Simulation summary

Task: estimate the DFT (r2SCAN) result for CsRbAsP2 (Fmmm).
Answer: volume 35.8 Å³/atom

Q: What does DFT (r2SCAN) give for monoclinic GdHS2 (P2_1/m)?
A: The volume is 19.7 Å³/atom.

Task: estimate the r²SCAN+rVV10 result for monoclinic TaMoSe4 (Cm).
Answer: volume 21.3 Å³/atom

Task: estimate the DFT (r2SCAN) result for tetragonal NaHg (I4/mmm).
Answer: volume 25.2 Å³/atom
In the lab, NaHg (Cmcm) shows a volume of 25.26 Å³/atom (diffraction).

Q: What does r²SCAN+rVV10 give for PbS (Pnma)?
A: The volume is 26.2 Å³/atom.
Experiment gives PbS (Fm-3m) a volume of 26.06 Å³/atom (250 K, diffraction).

Task: estimate the DFT (r2SCAN) result for tetragonal LiPt2Cd (P4/mmm).
Answer: volume 14.9 Å³/atom

Task: estimate the r²SCAN+rVV10 result for BeIn2Si4As8 (I-4).
Answer: volume 22.3 Å³/atom

Task: estimate the r²SCAN+rVV10 result for rhombohedral LaInTe2 (R-3m).
Answer: volume 36.5 Å³/atom